DFT results

We ran DD-r²SCANH on Ta₂Lu₄ScYO₁₄ (space group C2/m) and found that its computed Eg is 5.7 eV.
When AgCuTe₄O₁₀ (space group P1̄) is calculated with HSE06+D3(BJ), the computed Eg is 1.5 eV.
We ran PBEsol on CaPbF6 (space group R-3) (remark: doubtful: it relaxed to a cell whose proportions differ from the given one's by over 8%) and found that its computed Eg is 3.8 eV.
We ran optB86b-vdW on AuCuSr₂O₄ (space group P4/mmm) and found that its computed Eg is 0.0 eV.
When Sr4AsBiO (space group I4mm) is calculated with HSE06, the computed Eg is 1.7 eV.
We ran SG4 on SnPb₂S₃ (space group Immm) and found that its computed Eg is 0.0 eV.
When Lu2S3 (R-3c) is measured, the band gap is 3.2 eV. When Lu2S3 (space group C2/c) is calculated with HISS+SOC, the computed Eg is 3.0 eV.
When RbC₂N₂Br (space group C2/m) (-0.75% biaxial strain in the (001) plane) is calculated with GW (G₀W₀@HSE06), the computed Eg is 8.6 eV.
When RuAsTe (space group P21/c) (+1.8% shear strain between [100] and [010]) is calculated with HSE06, the computed Eg is 1.7 eV.
We ran HSE06 on Sc₂ZnSeTe₃ (space group P1) and found that its computed Eg is 2.1 eV.
We ran GAM on Hf3ScTi4P4 (space group I4mm) and found that its computed Eg is 0.0 eV.
As measured, unstrained Bi2Te2Se (R-3m) has a band gap of 0.3 eV. When tetradymite-type Bi₂Te₂Se (space group R3̄m) (+1.5% uniaxial strain along [1-100]) is calculated with r²SCAN+D3(BJ), the computed Eg is 0.5 eV.
When Sn₂ZnBeSb₃P (space group P1) is calculated with evGW0@r²SCAN, the computed Eg is 0.6 eV.
We ran revM06 on ordered Ga₀.₅Al₁.₅NP (space group Pm) and found that its computed Eg is 3.0 eV.
When Cs2SrGe2Se2S2 (space group C2/m) (on the lattice of Cs2SrSn2Se2S2) is calculated with HSE06, the computed Eg is 1.6 eV.
When NbSe₂Br₂ (space group C2/m) (on the lattice of NbSe2I2) is calculated with HSE06+D3, the computed Eg is 2.0 eV.
When Y3AlO (space group Pm-3m) is calculated with OFR2, the computed Eg is 0.0 eV.
When HfMnBr₆ (space group R3̄) is calculated with HSE06, the computed Eg is 3.6 eV.
Experiment gives Al2GaN3 (alloy, P63mc) a band gap of 4.87 eV (film, optical transmittance and reflectance). We ran HSEsol on Al₂GaN₃ (space group Immm) (-1.5% biaxial strain in the (010) plane) and found that its computed Eg is 4.1 eV.
We ran HSE06 on SrAgO2 (space group C2/m) (-1.2% uniaxial strain along [001]) and found that its computed Eg is 1.5 eV.
We ran HSE06 on HgAg₂SiO₄ (space group I4̄2m) (remark: doubtful) and found that its computed Eg is 1.0 eV.
We ran evGW0@r²SCAN on potassium metaborate (KBO₂) (space group C2/m) and found that its computed Eg is 8.3 eV.
When CrCo2 (space group Fmmm) is calculated with HSE06, the computed Eg is 0.0 eV.
When SrCd₂S₃ (space group Immm) is calculated with DD-PBE0, the computed Eg is 2.1 eV.
When caesium lead bromide (CsPbBr₃) (space group I4/mcm) (+0.8% biaxial strain in the (110) plane) is calculated with LDA, the computed Eg is 1.5 eV.
We ran DD-RSH-CAM on Sr2SeH2 (space group I4/mmm) and found that its computed Eg is 3.8 eV.
When barium fluorotitanate (BaTiF₆) (space group Cmme) (on the lattice of BaZrF6) is calculated with HSE06, the computed Eg is 6.1 eV.
When Pd₃W (space group I4/mmm) (+1% uniaxial strain along [110]) is calculated with PBEsol, the computed Eg is 0.0 eV.
Measurements on LiZnAs (F-43m) find a band gap of 1.51 eV. We ran HSE06 on lithium zinc arsenide (LiZnAs) (space group P6₃mc) and found that its computed Eg is 1.4 eV.
When Al₅N₄As (space group Imm2) is calculated with HSE06, the computed Eg is 0.0 eV.
In the lab, MgSiN2 (wurtzite-type superstructure, orthorhombic, Pna21) shows a band gap of 5.6 eV (powder, X-ray absorption and emission spectroscopy). When chalcopyrite magnesium silicon nitride (space group I4̄2d) is calculated with B1WC, the computed Eg is 4.6 eV.
When Ti₂NbSe₆ (space group R3̄) is calculated with rVV10, the computed Eg is 0.0 eV.